Simulation summary

monoclinic TcCs3N3 (C2/m) / r²SCAN+rVV10 / atomic volume 24 Å^3/atom
triclinic WSCl4 (tungsten thiotetrachloride) (P-1) / r²SCAN+U+rVV10 / atomic volume 26 Å^3/atom; vs measured: volume = 26.27 Å³/atom (diffraction)
monoclinic PdSb (palladium antimonide) (P21/m) / r²SCAN / atomic volume 20 Å^3/atom; vs measured: PdSb (P63/mmc): volume = 20.10 Å³/atom (diffraction)
Yb5CuSn3 (P63/mcm) / r²SCAN / atomic volume 27 Å^3/atom
tetragonal Zn2Ir4ZrMg (P4/mmm) / r²SCAN / atomic volume 15 Å^3/atom
monoclinic Ga2CuTe3I (Cm) / r²SCAN+rVV10 / atomic volume 30 Å^3/atom
FrCoF6 (P-1) / r²SCAN+U / atomic volume 17 Å^3/atom
monoclinic SnGa4 (C2/m) / r²SCAN / atomic volume 21 Å^3/atom